DFT results

| Compound | Symmetry | Case | Theory | Remark | Result | measured |
|---|---|---|---|---|---|---|
| Zr3Zn | Pm-3m | - | DFT (PBEsol) | doubtful | mean Fermi velocity 2.909 10⁵ m/s | - |
| TiRbFrCl6 | F-43m | - | PET-MAD-S 1.6 (machine-learned potential) | - | lowest optical phonon at the zone centre (negative if imaginary) 51.07 cm⁻¹ | - |
| Au4V | I4/mmm | +3% biaxial strain in the (001) plane, other dimensions held | HSE03 | - | density of states within about 0.2 eV of the Fermi level 0.505 states/eV per atom; energy relative to the unstrained cell 28.71 meV/atom; mean in-plane stress, positive in tension 8.321 GPa | - |
| Fe4W | I4/mmm | - | PET-OMat-S (machine-learned potential) | - | elastic constant C44 109.1 GPa; Poisson's ratio (Hill average) 0.321; longitudinal speed of sound in a polycrystal 5.191 km/s; transverse speed of sound in a polycrystal 2.663 km/s; elastic Debye temperature 383.9 K | - |
| GaInZrHf | P4mm | - | OFR2 | - | density of states within about 0.2 eV of the Fermi level 0.637 states/eV per atom; mean Fermi velocity 4.347 10⁵ m/s | - |
| Pb6Se3S2 | C2/m | - | DFT (r2SCAN) | - | energy of formation -0.52 eV per atom | - |
| NiPtSi2 | P4mm | - | hybrid DFT (HSE06) | - | calculated band gap 0.00 eV | - |
| BiTeF | P3m1 | - | PBEsol+D3(BJ) | doubtful: it relaxed to a cell whose proportions differ from the given one's by over 8% | lowest optical phonon at the zone centre (negative if imaginary) 88.60 cm⁻¹ | - |
| Rb2TlI3 | Immm | +0.75% biaxial strain in the (001) plane | DFT (PBEsol) | - | energy relative to the unstrained cell 0.329 meV/atom; mean in-plane stress, positive in tension 0.158 GPa | - |
| GaS | R-3m | - | LC-ωPBE | - | calculated smallest direct gap 7.439 eV | GaS (3-layer polytype, R-3m): band gap = 2.55 eV (film, room-temperature photoluminescence) |
| InBa3N3 | P63/m | - | HISS | - | calculated band gap 1.41 eV | - |
| PbGe3Si2N8 | R-3m | - | DFT (r2SCAN) | - | hole mass (harmonic mean over directions) 0.721 m_e | - |
| FeMn | P4/mmm | - | PBEsol+DMFT | - | largest lasting moment of a d shell in the paramagnet 0.661 μB; largest instantaneous moment of a d shell 2.137 μB; mass enhancement of the quasiparticles 1.819 | - |
| Mg2Si2P2SbAs | P1 | - | DFT (PBEsol) | doubtful | mean electronic relative permittivity 10.66; long-wavelength refractive index (mean over directions) 3.265 | - |
| Sn4SiGe3 | Cm | +1% uniaxial strain along [001], other dimensions held | SevenNet-0+D3(BJ) (machine-learned potential) | without LO-TO splitting | top optical phonon 317 cm⁻¹ | - |
| Pd4NbMo | Pmmm | - | DFT (PBEsol) | - | density of states within about 0.2 eV of the Fermi level 0.636 states/eV per atom; shear modulus (Hill average) 101.2 GPa; Young's modulus (Hill average) 265.6 GPa; Drude plasma energy (mean over directions) 5.554 eV; resistivity times mean free path, ρλ (mean over directions) 8.697 10⁻¹⁶ Ω m²; Poisson's ratio (Hill average) 0.313 | - |
| Os3As2 | P-3m1 | - | DFT (PBEsol) | - | lowest optical phonon at the zone centre (negative if imaginary) 91.53 cm⁻¹ | - |
| Be2PbZnTe4 | P3m1 | on the lattice of Be2HgZnTe4 | DFT (PBEsol) | without LO-TO splitting | top optical phonon 482 cm⁻¹ | - |
| Hg2CdMgSeTe3 | Cm | - | DFT (PBEsol) | - | bulk modulus 41 GPa | - |
| La4BiAsSb2 | P2/m | - | hybrid DFT (HSE06) | - | volume 33.9 Å³ per atom | - |
| Au2NiIn | I4/mmm | on the lattice of Au2AgIn | optB88-vdW | - | net moment 0.00 μB per atom | - |
| Ca2O5I | C2 | - | DFT (r2SCAN) | - | volume 16.0 Å³ per atom | - |
| Li2LaO6I | R-3 | at 8 GPa | DFT (r2SCAN) | - | calculated band gap 4.05 eV | - |
| Zn2SiO4 phase III | - | - | r2SCAN+D4 | - | volume 12.2 Å³ per atom | Zn2SiO4 (R-3): volume = 12.46 Å³/atom (diffraction) |
| AuFrS | Cmcm | - | DFT (PBEsol) | - | volume 34.2 Å³ per atom | - |
| HgPdTl2I6 | C2/m | - | SevenNet-l3i5 (machine-learned potential) | without LO-TO splitting | top optical phonon 193 cm⁻¹ | - |
| Ru2Nb2CN | Imm2 | - | hybrid DFT (HSE06) | doubtful: it includes the strain energy of another functional's geometry | energy of formation -0.24 eV per atom | - |
| Mg2PN3 | Cmc21 | +1% uniaxial strain along [001] | HSE06+BSE | - | binding energy of the lowest direct exciton 0.562 eV; refractive index at 589 nm with excitons 2.093 | - |
| Ga3As2Sb | P31m | - | DFT (PBEsol) | without LO-TO splitting | top optical phonon 265 cm⁻¹ | - |
| InRu2Cr | R-3m | - | optB88-vdW | not the ground state | net moment 0.00 μB per atom | - |
| BBr3 | P63/m | at 4 GPa | HSE06+D3 | - | calculated band gap 4.47 eV | - |
| Ga6InAs7 | R3m | - | PET-OMAD-S (machine-learned potential) | - | elastic constant C44 29.54 GPa; Poisson's ratio (Hill average) 0.263; Vickers hardness (empirical estimate) 5.152 GPa; longitudinal speed of sound in a polycrystal 4.459 km/s; transverse speed of sound in a polycrystal 2.528 km/s; elastic Debye temperature 292.2 K | - |